Calculated properties

| Formula | Symmetry | System | Functional | Remark | Result | expt. |
|---|---|---|---|---|---|---|
| RhPt$_5$ | P4/mmm, No. 123 | - | PET-OMat-S (machine-learned potential) | - | formation energy per atom 0.0 eV atom⁻¹ | - |
| BaCu$_2$O$_2$ | I4$_1$/amd, No. 141 | under biaxial strain of -1.5% in the (110) plane | rigid-ion Morse (force field) | doubtful: it relaxed to a cell whose proportions differ from the given one's by over 8% | V/N 16 Å3/atom | unstrained BaCu2O2 (I41/amd): volume = 16.48 Å³/atom (diffraction) |
| TaCo$_5$Zn$_4$ | P4/mmm, No. 123 | at the lattice parameters of TaPd$_5$Zn$_4$ | PBEsol | - | bulk modulus B 53 GPa | - |
| SnTa2O6 | C2/c | - | PBEsol | - | median optical transition energy 5.855 eV | - |
| Fe$_2$Pd$_9$Bi | I4/mmm, No. 139 | ordered, space group I4/mmm, 67% unlike pairs | r²SCAN | not the ground state | density of states within about 0.4 eV of the Fermi energy 0.651 states/eV per atom; spin polarisation near the Fermi level -40.94 %; maximum local spin moment 3.662 μB; energy relative to the ordered P4/mmm structure 16.30 meV atom⁻¹ | - |
| Cd$_2$Be$_4$Se$_3$Te$_3$ | P3m1, No. 156 | under biaxial strain of +1.6% in the (0001) plane | PBEsol | - | V/N 24 Å3/atom | - |
| In3Ga3Sb5As | Pm | - | PET-MAD-S 1.6 (machine-learned potential) | - | formation energy per atom -0.2 eV atom⁻¹ | - |
| V$_7$Ge | Pm$\bar{3}$, No. 200 | - | PBEsol | without LO-TO splitting | top zone-centre optical mode 318 1/cm | - |
| Mg$_3$ZnSe$_3$Te | Pmm2, No. 25 | - | HSE06 | - | calculated E$_g$ 2.6 eV | - |
| Cr$_7$Pb | I4/mmm, No. 139 | - | PBEsol | doubtful | density of states within about 0.2 eV of the Fermi energy 0.473 states/eV per atom; spin polarisation near the Fermi level -54.39 %; shear modulus (VRH average) 96.83 GPa; Young's modulus E in the Hill approximation 242.6 GPa; elastic constant C$_{11}$ 278.9 GPa; elastic constant C$_{12}$ 114.7 GPa | - |
| TaMoN$_2$ | Pmma, No. 51 | - | PET-OMAD-S (machine-learned potential) | - | V/N 10 Å3/atom | - |
| C$_{10}$H$_7$N$_3$ | P$\bar{1}$, No. 2 | - | MGGAC | - | calculated direct band gap 2.694 eV | - |
| Ga$_4$SbAs$_3$ | P6$_3$mc, No. 186 | - | LAK | - | calculated E$_g$ 0.5 eV | GaAs0.75Sb0.25 (alloy, F-43m): band gap = 1.08 eV (film, 300 K, photoemission) |
| Zr$_3$ReAl$_3$Si$_2$ | P$\bar{6}$2m, No. 189 | - | BLYP | - | formation energy per atom -0.5 eV atom⁻¹ | - |
| Zn$_4$SeTe$_3$ | Cmmm, No. 65 | - | PBEsol | - | formation energy per atom -0.2 eV atom⁻¹ | - |
| VGeO4 | Pmmm | - | SOGGA11 | doubtful: it includes the strain energy of another functional's geometry | energy relative to the ordered I41md structure -23.65 meV atom⁻¹ | - |
| NbV$_5$ | Cmmm, No. 65 | - | PBEsol | - | min. optical phonon freq. at Γ (imag. as negative) 138.1 1/cm | - |
| Pt$_3$Ge | I4/mcm, No. 140 | pressurized to 9 GPa | PBEsol | - | V/N 15 Å3/atom | - |
| Ba3ScAlO6 | Cmmm | - | vdW-DF2 | doubtful: it includes the strain energy of another functional's geometry | energy relative to the ordered Cmcm structure 1.875 meV atom⁻¹ | - |
| TaNi | Pm$\bar{3}$m, No. 221 | - | EAM (force field) | doubtful: the cell is unstable against strain in DFT | bulk modulus B 157 GPa | - |
| ZrRuSb | P31m, No. 157 | - | r²SCAN | - | density of states within about 0.2 eV of the Fermi energy 0.435 states/eV per atom | - |
| YTaO4 | Cmc21 | - | PBEsol | doubtful | electron band mass 1.63 m₀ | - |
| ZrNiGe | Pnma, No. 62 | uniaxial strain ε = +1% along [010] | PBEsol | - | V/N 15 Å3/atom | - |
| Mo$_2$VSe$_2$Te$_4$ | P3m1, No. 156 | under biaxial strain of -1% in the (0001) plane | r2SCAN+rVV10 | - | out-of-plane strain normal to (0001) 0.445 % | - |
| beta1-Cu$_3$Al | Fm$\bar{3}$m, No. 225 | - | r²SCAN | - | V/N 12 Å3/atom | - |
| Mn$_2$Fe$_3$Tl$_4$ | P$\bar{3}$m1, No. 164 | pressurized to 12 GPa | HSE06 | - | total magnetic moment per atom 1.8 μB per atom | - |
| ScInGaTiO$_6$ | R3, No. 146 | - | LDA | - | total magnetic moment per atom 0.1 μB per atom | - |
| La$_2$NiPtGa$_4$Al$_8$ | I4/mmm, No. 139 | - | vdW-DF3-opt1 | - | density of states within about 0.4 eV of the Fermi energy 0.224 states/eV per atom | - |
| Au$_2$CdGeS$_4$ | Pmn2$_1$, No. 31 | - | HSE06 | - | calculated direct band gap 2.318 eV; median optical transition energy 5.981 eV | - |
| Y$_2$PdMn$_3$Sn$_4$ | P$\bar{4}$m2, No. 115 | - | PBEsol+SOC | - | density of states within about 0.2 eV of the Fermi energy 0.868 states/eV per atom; maximum local spin moment 3.683 μB; maximum absolute local orbital moment 0.036 μB | - |
| Ti$_5$Ru$_6$ | Immm, No. 71 | - | PBEsol | - | density of states within about 0.4 eV of the Fermi energy 0.699 states/eV per atom | - |
| TiAl3-type Pd3In | I4/mmm | -3% biaxial strain in the (001) plane | r²SCAN | - | V/N 16 Å3/atom | - |